Calculated properties

According to HSE06, on the structure from r2SCAN, Sr$_3$Ti$_2$Si(BO$_3$)$_6$ (P-1) has an electronic permittivity in HSE06 of 3.27.

According to DFT-PBEsol, Ba$_3$Bi$_4$O$_{12}$ (Im-3) has a density of 7.67 g/cm³, an energy above competing phases of 21 meV/atom and a states at Fermi level of 0.09 per eV per atom.

According to DFT (r2SCAN), La$_2$ZrTiO$_4$N$_2$ (P2$_1$) has a calculated least direct gap of 1.50 eV.

At the DFT (r2SCAN) level, GaAl(BO3)2 (R-3) (temperature: 300, grain: 20) shows a lattice thermal conductivity in its best direction at 300 K by the Boltzmann equation in r2SCAN of 21.41 W/(m K), a mean lattice thermal conductivity with one isotope of each element at 300 K by the Boltzmann equation in r2SCAN of 21.22 W/(m K), a share of the heat-carrying phonons' scattering that is by four-phonon collisions at 300 K by the Boltzmann equation in r2SCAN of 2.7 %, a free path beyond which half of the heat is carried at 300 K by the Boltzmann equation in r2SCAN of 54.1 nm, a lattice thermal conductivity along a at 300 K by the Boltzmann equation in r2SCAN of 21.41 W/(m K) and a lattice thermal conductivity along b at 300 K by the Boltzmann equation in r2SCAN of 21.41 W/(m K).

According to DFT (r2SCAN), Li$_2$CuVSe$_4$ (P-42m) has a bulk modulus of 16 GPa.

At the DFT (r2SCAN) level, the Li$_3$Au$_5$S$_4$ (10-11) surface (R-3m) (remark: perhaps lowered by a distortion) shows a surface energy of 0.5 J/m².

According to r2SCAN+U, MgNiO$_2$ (I4$_1$/amd) has an energy of formation of -2.2 eV per atom.

At the HSE06+D3 level, BaAgCuSiTe4 (I-4) shows a net moment of 0.0 μB per atom.

According to r2SCAN+rVV10, Sn$_2$O$_3$ (R-3) has a volume of 17 Å³ per atom.

According to isotropic Eliashberg theory in r2SCAN, BaSi2 (I41/amd) (spin-orbit: if heavy) has a superconducting temperature by isotropic Eliashberg theory of 0.9 K. In experiments on BaSi2 (EuGe2 type, P-3m1), the superconducting temperature is 6.8 K (high-pressure-synthesised form).

At the r2SCAN+rVV10 level, the YPdSi$_2$ (061) surface (Cmcm) shows a work function of 4.2 eV.

According to r2SCANh, LaAg2Ti2NbO9 (Fmmm) has a volume of 12 Å³ per atom.

According to DFT (r2SCAN), Ti$_2$VMoC$_4$ (R-3m) has a shear modulus of 214 GPa and a Young's modulus of 518 GPa.

At the Boltzmann equation in PBEsol level, Cu$_2$O (Pn-3m) (temperature: 300, grain: 50) shows a mean lattice thermal conductivity at 300 K by the Boltzmann equation in PBEsol of 2.92 W/(m K), a lattice thermal conductivity in its worst direction at 300 K by the Boltzmann equation in PBEsol of 2.92 W/(m K), a ratio of the best direction's lattice thermal conductivity to the worst's at 300 K by the Boltzmann equation in PBEsol of 1.00, a mean width of the phonons, as a share of their frequency, at 300 K by the Boltzmann equation in PBEsol of 5.93 %, a share of the lattice thermal conductivity that is tunnelling between modes at 300 K by the Boltzmann equation in PBEsol of 8.47 % and a mean lattice thermal conductivity in grains of 50 nm at 300 K by the Boltzmann equation in PBEsol of 2.61 W/(m K). In the lab, it shows a thermal conductivity of 5.58 W/(m K) (299.6 K, 99.96% pure, large single crystal).

At the DFT-PBEsol level, the In$_7$Si$_2$O$_8$ (331) surface (Fm-3m) (remark: perhaps lowered by a distortion) shows a surface energy of 0.2 J/m².

According to a switching path (energies and Berry phases in r2SCAN+U), BaPbFeNbO$_6$ (Aem2) has an ideal switching field of 2.0 MV/cm.

According to hybrid DFT (HSE06), CaAl$_2$Ge$_2$As$_4$ (P-3m1) has a calculated least direct gap of 0.86 eV and a density of 4.09 g/cm³.

According to r2SCAN+rVV10, InTaWAsSe$_2$ (P3m1) has a volume of 21 Å³ per atom.

At the r2SCAN+rVV10 level, AgCuZnGaSe4 (I-4) shows a net moment of 0.0 μB per atom.

At the G0W0 from r2SCAN level, zinc-blende BP (F-43m) (start: r²SCAN) shows a least direct gap by G0W0 from r2SCAN of 4.52 eV and an excess of the least direct gap over the band gap by G0W0 from r2SCAN of 2.38 eV. In the lab, BP (F-43m) shows a smallest direct gap of 4.25 eV (film, photo- and electroreflectance).

At the HSEsol level, ZnAl3As3S (Pmn21) shows a calculated least direct gap of 2.30 eV and a calculated band gap with spin-orbit coupling of 2.25 eV.

At the DFT (r2SCAN) level, the CaWO$_4$ (010) surface (Cmcm) shows an ionization potential of 7.8 eV.

According to hybrid DFT (HSE06), Te4S (P3221) has a calculated band gap of 1.1 eV.

At the DFT (r2SCAN) level, FeThTe (F-43m) (no spin) shows an energy of formation of -0.3 eV per atom.

According to Boltzmann equation in PET-MAD, on a structure that the potential relaxed and DFT didn't, YBiSb$_2$O$_8$ (P2/c) (temperature: 300) has a mean lattice thermal conductivity at 300 K by the Boltzmann equation in a learned potential of 4.75 W/(m K), a lattice thermal conductivity in its best direction at 300 K by the Boltzmann equation in a learned potential of 6.50 W/(m K), a lattice thermal conductivity in its worst direction at 300 K by the Boltzmann equation in a learned potential of 3.37 W/(m K), a ratio of the best direction's lattice thermal conductivity to the worst's at 300 K by the Boltzmann equation in a learned potential of 1.93, a mean lattice thermal conductivity with one isotope of each element at 300 K by the Boltzmann equation in a learned potential of 4.76 W/(m K) and a mean width of the phonons, as a share of their frequency, at 300 K by the Boltzmann equation in a learned potential of 1.78 %.

According to hybrid DFT (HSE06), ScHf$_2$IrPt$_2$SnBiSb (Imm2) has a calculated least direct gap of 0.97 eV.

At the r2SCAN+rVV10 level, the (101) surface of Zn2NI (Pbca) shows a surface energy of 0.7 J/m².

According to DFT (r2SCAN), the Tl$_3$InSb$_2$Te$_2$Se$_4$ (0001) surface (P3m1) has a surface energy of 0.2 J/m².

According to isotropic Eliashberg theory in r2SCAN, Sc$_6$O$_5$N (Pmmm) has a superconducting temperature by isotropic Eliashberg theory of 11.9 K.

According to Boltzmann equation in r2SCAN+rVV10, MgCdZnAs2 (P21/m) has a share of the lattice thermal conductivity that is tunnelling between modes in r2SCAN with dispersion forces at 300 K of 27 %, a ratio of the best direction's lattice thermal conductivity to the worst's at 300 K by the Boltzmann equation in r2SCAN of 1.62, a lattice thermal conductivity in its worst direction at 300 K by the Boltzmann equation in r2SCAN of 0.94 W/(m K), a mean width of the phonons, as a share of their frequency, in r2SCAN with dispersion forces at 300 K of 7.7 % and a mean lattice thermal conductivity at 300 K by the Boltzmann equation in r2SCAN of 1.17 W/(m K).

According to DFT (r2SCAN), K3Co8Te8 (P4/mmm) (remark: the magnetic order is undecided) has a largest atomic moment of 2.05 μB, a magnetisation of 0.00 T, a size of the spin polarisation at Fermi level of 0.00 % and a lead of parallel spins over the best other order of -21 meV per magnetic atom.

At the DFT (r2SCAN) level, the Cd$_2$InSbS$_2$ (101) surface (Imm2) shows a surface energy of 0.5 J/m².